Computed values

Within RPBE, ordered Sn0.5Ge0.5Te [P4/mmm, #123] (+2% (100) biaxial strain) is found to have a total energy per atom referenced to zero strain of 6.164 meV atom⁻¹ and a mean biaxial stress (tension positive) of 1.608 GPa. CsHClF [Ima2, #46] (biaxially strained by -1.5% in the (010) plane, cell otherwise fixed) was studied in DFT-LDA, where its theoretical energy gap equals 4.97 eV. Within DFT-LDA, Ga7P6As [Imm2, #44] (uniaxial strain ε = -1% along [100]) is found to have a m_h* (harmonic average over directions) of 0.187 m_0. MgZn5STe5 [P3m1] (on the lattice of CdZn5STe5) was studied in PET-MAD-S 1.6 (machine-learned potential), where its VRH shear modulus G equals 21.83 GPa, its aggregate Young's modulus Y (VRH) equals 56.42 GPa, its elastic modulus C11 equals 75.98 GPa, its elastic modulus C12 equals 31.50 GPa, its elastic modulus C13 equals 24.92 GPa and its elastic modulus C33 equals 92.63 GPa. K2SeBr6 [Fm-3m] (+0.75% biaxial strain in the (001) plane) was studied in DFT (PBEsol), where its total energy per atom referenced to zero strain equals 0.184 meV atom⁻¹ and its mean biaxial stress (tension positive) equals 0.147 GPa. Fe2Co3Pt3 [P4mm, #99] (uniaxial strain ε = -0.5% along [100]) was studied in PET-OMat-S (machine-learned potential), where its atomic volume equals 13.0 Å3/atom. ordered Zr0.5Ti0.5C [Pmmn, #59] was studied in PET-OMat-S (machine-learned potential), where its atomic volume equals 11.7 Å3/atom. Within GFN1-xTB (tight binding), CoNiSi2 [P4/mmm, #123] (-2.4% (100) biaxial strain) (remark: without LO-TO splitting) is found to have a highest optical phonon frequency at Γ of 338 cm^-1. Within PBE+D3(BJ), MoWS4 [P-6m2] (+1% biaxial strain in the (0001) plane) is found to have a total energy per atom referenced to zero strain of 3.112 meV atom⁻¹ and a mean biaxial stress (tension positive) of 2.821 GPa. PtCoGeSi [Pmn21] was studied in MACE-MPA-0 (machine-learned potential), where its VRH shear modulus G equals 73.91 GPa and its aggregate Young's modulus Y (VRH) equals 194.2 GPa. As measured, unstrained CoPd (phase not stated) has an ordered moment of 1.97 μB (for Co, neutron diffraction). Within DFT (PBEsol), L10 CoPd (biaxially strained by +2% in the (001) plane, cell otherwise fixed) is found to have an average DOS within approximately ±0.2 eV of the Fermi level of 1.350 states/eV per atom, a Fermi-surface average of v_F of 3.035 10⁵ m/s, a spin polarization near E_F of -79.03 %, a largest local magnetic moment (spin contribution) of 1.934 μ_B, a total energy per atom referenced to zero strain of 14.14 meV atom⁻¹ and a mean biaxial stress (tension positive) of 8.420 GPa. KCa4AsO3 [P-6m2] was studied in MACE-MPA-0 (machine-learned potential), where its K_0 equals 39 GPa. Within DFT (PBE), TaSi2CGe2 [P3m1, #156] (-1.5% (0001) biaxial strain) is found to have an average DOS within approximately ±0.4 eV of the Fermi level of 0.372 states/eV per atom, a total energy per atom referenced to zero strain of 4.650 meV atom⁻¹ and a mean biaxial stress (tension positive) of -2.721 GPa. RhPtAl2 [C2/m, #12] was studied in DFT (PBEsol), where its formation enthalpy equals -0.76 eV atom⁻¹. HfTi2V2N5 [R3m, #160] (+1.6% (0001) biaxial strain) was studied in SevenNet-l3i5 (machine-learned potential), where its atomic volume equals 9.8 Å3/atom. Te2MoO9 [P4/mmm, #123] was studied in DFT-LDA, where its calculated density equals 5.101 g cm⁻³, its mean nearest-neighbour (NN) spacing equals 1.882 Å, its lattice constant a equals 3.774 Å, its lattice parameter c equals 11.32 Å and its average of the 6 shortest interatomic distances from the Te site equals 1.890 Å. As measured, BN (hexagonal (layered), P63/mmc) has a smallest direct gap of 6.42 eV (film, 300 K, photocurrent excitation spectroscopy). Within HSE06@PBE, h-BN [P6_3/mmc, #194] (+2% [11-20] uniaxial strain, lateral dimensions fixed) is found to have a theoretical lowest direct band-gap energy E_dir of 4.763 eV. When unstrained CuI (F-43m) is measured, the static permittivity is 6.5. gamma-CuI [F-43m, #216] (biaxially strained by -2.25% in the (111) plane, cell otherwise fixed) was studied in DFT (PBEsol), where its static relative permittivity equals 7.5. C2Si [Imm2] was studied in DFT (PBE), where its formation enthalpy equals 0.17 eV atom⁻¹. An isolated sheet of PtSe2 (biaxial strain ε_∥ = +1.5%) was studied in GFN1-xTB (tight binding) (remark: without LO-TO splitting), where its highest optical phonon frequency at Γ equals 215 cm^-1. PtAgCu [Imm2, #44] (at a pressure of 3 GPa) was studied in DFT-LDA, where its average DOS within approximately ±0.2 eV of the Fermi level equals 0.384 states/eV per atom and its Fermi-surface average of v_F equals 7.043 10⁵ m/s. Within DFT-LDA, GaBi3Al4O12 [R3] (remark: doubtful: it includes the strain energy of another functional's geometry) is found to have a formation enthalpy of -2.62 eV atom⁻¹. Within DFT (PBEsol), ordered SnGe0.5Si1.5N4 [Pm, #6] is found to have an atomic volume of 12.6 Å3/atom. YMn2GeC [Cmcm, #63] (NSP calculation) was studied in DFT (PBEsol), where its lattice constant a equals 3.861 Å, its b-axis length equals 10.38 Å, its lattice parameter c equals 6.748 Å, its calculated density equals 6.964 g cm⁻³ and its mean nearest-neighbour (NN) spacing equals 2.077 Å. AlB7N8 [Pmm2, #25] was studied in SevenNet-l3i5+D3(BJ) (machine-learned potential), where its atomic volume equals 10.5 Å3/atom. Experimentally, MnSe2 (P-3m1) has a saturation moment per atom of 1.3 μB (monolayer, film, approximate, MBE-grown on GaSe-seeded GaAs). Within SCAN, MnSe2 [Pa-3] is found to have a total magnetic moment per atom of 0.98 μB per atom. Measurements on BaTiO3 (P4mm) at ambient pressure find a shear modulus of 37 GPa (298 K) and a Young's modulus of 113 GPa. BaTiO3 [Cmcm, #63] (at a pressure of 4 GPa) was studied in rigid-ion Morse (force field), where its VRH shear modulus G equals 75.55 GPa, its aggregate Young's modulus Y (VRH) equals 194.4 GPa and its H − H(Pm-3m) equals 188.3 meV atom⁻¹. Within PBE0@PBE, a sheet of SiP (on the lattice of GeP) is found to have an electron affinity (EA) of 3.41 eV. Within HSE06@PBE, CaMgRb2F6 [Fm-3m] (+0.5% uniaxial strain along [001]) is found to have a theoretical energy gap of 8.90 eV. Within DFT (PBEsol), ScGaO3 [R-3] is found to have a ΔE relative to the R3c configuration of 12.28 meV atom⁻¹. As measured, SnS2 (P-3m1) has an electronic permittivity of 7.6 (in the basal plane, infrared reflectivity). Within PBE+D3(BJ), 4H-SnS2 is found to have a lowest optical-branch frequency at the BZ center (negative for an imaginary mode) of 29.03 cm^-1 and a mean high-frequency relative permittivity of 7.939. Within DFT (PBEsol), CsRbPtI6 [F-43m, #216] (remark: doubtful) is found to have a m_h* (harmonic average over directions) of 0.741 m_0.